| Crystal | Space group | Case | Functional | Remark | Result | experiment |
|---|---|---|---|---|---|---|
| β-Cr<sub>2</sub>N | No. 162 | - | DFT-PBEsol | - | cell volume per atom 9 A^3/atom | volume 9.97 Å³/atom (diffraction) |
| orthorhombic SnGe<sub>2</sub>O<sub>6</sub> | No. 21 | - | PBE0@PBE | - | calculated E<sub>gap</sub> 5.2 eV | - |
| rhombohedral Sb<sub>2</sub>SeTe<sub>2</sub> | No. 160 | +1% [11-20] uniaxial strain | vdW-DF-cx | - | cell volume per atom 31 A^3/atom | unstrained Sb2SeTe2 (R-3m): volume 30.32 Å³/atom (302 K, diffraction) |
| hexagonal ZrReS<sub>2</sub>Te<sub>2</sub> | No. 187 | - | DFT (LDA) | - | cell volume per atom 22 A^3/atom | - |
| orthorhombic FePtPdNi | No. 47 | +2% [001] uniaxial strain | DFT-PBE | - | cell volume per atom 14 A^3/atom | - |
| orthorhombic GeSi<sub>7</sub> | No. 25 | - | DFT (r2SCAN) | - | cell volume per atom 20 A^3/atom | - |
| cubic TaWCo<sub>4</sub> | No. 216 | - | DFT-PBEsol | - | cell volume per atom 12 A^3/atom | - |
| rhombohedral Zn<sub>2</sub>SnGeO<sub>6</sub> | No. 146 | - | DFT (r2SCAN) | - | cell volume per atom 10 A^3/atom | - |
| monoclinic As<sub>2</sub>SeTe<sub>2</sub> | No. 12 | - | r2SCAN+D3(BJ) | doubtful: it includes the strain energy of another functional's geometry | heat of formation 0.0 eV per atom | - |
| WCr3O8 | Cmmm | +1.6% biaxial strain in the (001) plane | DFT-PBEsol | - | density of states within about 0.4 eV of the Fermi energy 0.297 states/eV per atom; spin polarization ratio near the Fermi energy 69.12 %; largest atomic spin magnetic moment 2.488 μ_B; average of the two in-plane principal stresses (tension taken as positive) 6.204 GPa | - |
| CrSeTe | P3m1 | +1.5% shear strain between [0001] and [11-20] | DFT-PBEsol | - | density of states within about 0.2 eV of the Fermi energy 0.521 states/eV per atom; average v<sub>F</sub> 4.369 10⁵ m/s; spin polarization ratio near the Fermi energy 55.29 %; largest atomic spin magnetic moment 2.460 μ_B | - |
| rhombohedral SnSi<sub>4</sub>C<sub>5</sub> | No. 160 | -0.8% [1-100] uniaxial strain | PET-OMat-S (machine-learned potential) | - | E(ε) − E(0) 0.894 meV atom⁻¹; longitudinal stress in uniaxial tension (+) or compression (−) -3.023 GPa | - |
| NiSe | - | 2D sheet, strained +2% along both in-plane axes | DFT (r2SCAN) | - | calculated E<sub>gap</sub> 0.0 eV | - |
| Heusler Ni<sub>2</sub>CuSn | - | - | MS2 | doubtful: it includes the strain energy of another functional's geometry | heat of formation -0.2 eV per atom | - |
| 2H-BaMnO<sub>3</sub> | No. 194 | - | hybrid DFT (HSE06) | - | calculated E<sub>gap</sub> 2.9 eV | - |
| In2AsSb | P-4m2 | - | DFT-PBE | - | compression modulus 42 GPa | - |
| cubic BaTiO3 | Pm-3m | - | DFT-PBE | - | cell volume per atom 13 A^3/atom | volume 12.86 Å³/atom (diffraction) |
| tetragonal WMoO<sub>6</sub> | No. 99 | - | PET-OMat-S (machine-learned potential) | - | cell volume per atom 14 A^3/atom | - |
| trigonal TaSi<sub>2</sub>C<sub>3</sub> | No. 156 | +3% [0001] uniaxial strain | SCAN | - | density of states within about 0.2 eV of the Fermi energy 0.383 states/eV per atom | - |
| rhombohedral W<sub>4</sub>CoNi | No. 166 | - | EAM (force field) | doubtful: it relaxed to a cell whose proportions differ from the given one's by over 8% | second-order elastic constant C<sub>44</sub> 42.81 GPa; Poisson's ratio ν<sub>H</sub> in the Hill approximation 0.404; polycrystalline longitudinal sound velocity 4.306 km s⁻¹; polycrystalline transverse sound velocity 1.726 km s⁻¹; θ<sub>D</sub> from the mean sound velocity 226.6 K | - |
| hexagonal KPb<sub>2</sub>PBr<sub>2</sub> | No. 187 | at a pressure of 2 GPa | DFT-PBE | - | cell volume per atom 31 A^3/atom | - |
| tetragonal ZrVN<sub>2</sub> | No. 123 | - | DFT (LDA) | - | density of states within about 0.2 eV of the Fermi energy 0.767 states/eV per atom; average v<sub>F</sub> 4.367 10⁵ m/s | - |
| hexagonal ZrMoTe<sub>4</sub> | No. 187 | - | r2SCAN+rVV10 | - | density of states within about 0.2 eV of the Fermi energy 0.211 states/eV per atom | - |
| Sn2Ge5Si | P3m1 | - | PBEsol+D3 | - | cell volume per atom 25 A^3/atom | - |